Simulation summary

formula & space group & case & experiment & functional & remark & result \\
\hline
Al$_{2}$C$_{3}$N$_{3}$Ti$_{8}$ & P$\bar{3}$m1 & constrained to the Hf$_{8}$Al$_{2}$C$_{3}$N$_{3}$ lattice & - & PW91 & doubtful: the average over energy may be far from the value at the Fermi level itself, and can even change the other way & near-Fermi-level density of states (DOS, window half-width ≈ 0.4 eV) 0.495 states/eV per atom \\
Ge$_{2}$SSe & P2$_{1}$/m & (001) in-plane biaxial strain of +3.6% & unstrained Ge2SSe (alloy, Pnma): band gap = 1.38 eV (polarised absorption and photoreflectance) & GW (G₀W₀@PBE) & - & calculated energy band gap 1.4 eV \\
Al$_{3}$AsIn$_{3}$Sb$_{5}$ & Pmm2 & - & - & r2SCAN+D3(BJ)-ATM & - & calculated smallest direct gap 0.784 eV \\
HfS$_{4}$Sn & P$\bar{3}$m1 & +1.6% axial strain along [11$\bar{2}$0] at fixed cross-section & - & HSE06@PBE & - & calculated energy band gap 1.9 eV \\